Computed values

- La2Ni3PtSi4 (space group P-4m2): DFT-r2SCAN lattice parameter a 4.091 Å, cell parameter along the c axis 9.877 Å, mass per unit volume 7.646 g/cm3, average nearest-neighbour interatomic distance 2.546 Å, mean separation ⟨d⟩ between silicon and its 4 closest neighbors 2.398 Å
- BaSiP₂O₈ (space group C2/m, no. 12), antimony substitutional on phosphorus, 1 in 8: DFT-HSE06 lattice parameter a 7.982 Å, unit-cell parameter b 5.033 Å, cell parameter along the c axis 7.708 Å, average of the 4 shortest interatomic distances from the doping site 1.838 Å, volumetric strain based on volume per atom 2.088 %
- ScPtCu (space group I4mm, no. 107): DFT-r2SCAN lattice parameter a 3.389 Å, cell parameter along the c axis 8.354 Å, mass per unit volume 10.51 g/cm3, average nearest-neighbour interatomic distance 2.733 Å, minimum interatomic distance 2.725 Å
- TaNb₃W₃Mo (space group R3m, no. 160): DFT-r2SCAN lattice parameter a 4.556 Å, cell parameter along the c axis 22.40 Å
- BiPTe (space group Pnma): DFT-PBEsol lattice parameter a 8.287 Å, unit-cell parameter b 3.904 Å, cell parameter along the c axis 10.03 Å, mass per unit volume 7.526 g/cm3, average nearest-neighbour interatomic distance 2.714 Å, mean separation ⟨d⟩ between tellurium and its 4 closest neighbors 3.107 Å
- Fe₃Co₃Ni (space group I4mm, no. 107): DFT-PBEsol lattice parameter a 2.801 Å, cell parameter along the c axis 19.39 Å, mass per unit volume 8.798 g/cm3, average nearest-neighbour interatomic distance 2.387 Å, mean separation ⟨d⟩ between nickel and its 14 closest neighbors 2.578 Å
- Pb₆S₅Se (space group Pmmm, no. 47): DFT-r2SCAN lattice parameter a 4.244 Å, unit-cell parameter b 6.026 Å, cell parameter along the c axis 12.74 Å
- FrLuS₂ (space group P6₃/mmc, no. 194): DFT-PBEsol lattice parameter a 3.969 Å, cell parameter along the c axis 16.08 Å
- Mo₆IrPt (space group Pm3̄, no. 200): DFT-r2SCAN lattice parameter a 4.984 Å
- Sc₄ZrNi₂Bi (space group Fmmm, no. 69): DFT-r2SCAN lattice parameter a 9.843 Å, unit-cell parameter b 9.846 Å, cell parameter along the c axis 13.53 Å
- Zr₂NiGe₂ (space group C2/m, no. 12): DFT-r2SCAN lattice parameter a 9.901 Å, unit-cell parameter b 3.958 Å, cell parameter along the c axis 9.695 Å, mass per unit volume 7.616 g/cm3, average nearest-neighbour interatomic distance 2.509 Å, lattice parameter β (conventional cell) 117.5 degrees
- TaSi₂C₃ (space group P3m1, no. 156): DFT-r2SCAN lattice parameter a 2.825 Å, cell parameter along the c axis 9.547 Å, mass per unit volume 6.872 g/cm3, average nearest-neighbour interatomic distance 1.846 Å, minimum interatomic distance 1.500 Å
- RbPS3 (space group Immm), Sb substituting for P, 1 in 8: DFT-r2SCAN lattice parameter a 7.076 Å, unit-cell parameter b 8.640 Å, cell parameter along the c axis 9.444 Å, average of the 4 shortest interatomic distances from the doping site 2.348 Å, volumetric strain based on volume per atom 1.901 %
- Ga₃AlBAs₅ (space group Imm2, no. 44), beryllium substitutional on aluminum, 1 in 5: DFT-r2SCAN lattice parameter a 3.848 Å, unit-cell parameter b 3.849 Å, cell parameter along the c axis 27.82 Å, average of the 4 shortest interatomic distances from the doping site 2.260 Å, volumetric strain based on volume per atom -1.267 %
- Ca₂CdSb₂ (space group Cmc2₁, no. 36): DFT-HSE06 lattice parameter a 4.636 Å, unit-cell parameter b 17.50 Å, cell parameter along the c axis 7.408 Å, mass per unit volume 4.820 g/cm3, average nearest-neighbour interatomic distance 2.983 Å, minimum interatomic distance 2.835 Å
- Cu2Ti3O8 (space group C2/m), Zr substituting for Ti (site 1 of 2), 1 in 6: DFT-r2SCAN (remark: not the ground state) lattice parameter a 9.928 Å, unit-cell parameter b 5.801 Å, cell parameter along the c axis 5.255 Å, average of the 6 shortest interatomic distances from the doping site 2.095 Å, volumetric strain based on volume per atom 4.814 %
- BaZrO3 (space group I4/mcm), C substituting for O (6-fold site), 4.17% C: DFT-r2SCAN lattice parameter a 5.935 Å, cell parameter along the c axis 8.545 Å, average of the 2 shortest interatomic distances from the doping site 2.271 Å, volumetric strain based on volume per atom 1.234 %
- LaCo₂B₂ (space group I4/mmm, no. 139): DFT-r2SCAN lattice parameter a 3.583 Å, cell parameter along the c axis 10.26 Å, mass per unit volume 7.022 g/cm3, average nearest-neighbour interatomic distance 2.194 Å, minimum interatomic distance 1.976 Å [measured: a = 3.616, c = 10.215 Å (powder, X-ray diffraction)]
- RhNiCuGa (space group F4̄3m, no. 216): DFT-r2SCAN lattice parameter a 5.812 Å, mass per unit volume 9.976 g/cm3, average nearest-neighbour interatomic distance 2.517 Å, minimum interatomic distance 2.517 Å
- TiCo₂Al₅ (space group I4/mmm, no. 139), ruthenium substitutional on cobalt, 1 in 8: DFT-r2SCAN lattice parameter a 3.907 Å, cell parameter along the c axis 14.37 Å, average of the 12 shortest interatomic distances from the doping site 2.597 Å, volumetric strain based on volume per atom 1.438 %
- PdCu₆ (space group R3̄m, no. 166): DFT-r2SCAN lattice parameter a 4.076 Å, cell parameter along the c axis 17.57 Å
- Ba₂TiMoO₆ (space group I4/mmm, no. 139), sulfur substitutional on oxygen, 1 in 18: DFT-r2SCAN lattice parameter a 5.795 Å, cell parameter along the c axis 8.037 Å, average of the 2 shortest interatomic distances from the doping site 2.246 Å, volumetric strain based on volume per atom 3.996 %
- HfS₃ (space group P2₁/m, no. 11), rhenium substitutional on hafnium, 1 in 8: r²SCAN+D3(BJ) lattice parameter a 4.984 Å, unit-cell parameter b 3.546 Å, cell parameter along the c axis 8.990 Å, average of the 8 shortest interatomic distances from the doping site 2.488 Å, volumetric strain based on volume per atom -3.291 %
- Ta₃ZnC₂ (space group P6₃/mmc, no. 194): DFT-r2SCAN lattice parameter a 3.142 Å, cell parameter along the c axis 18.57 Å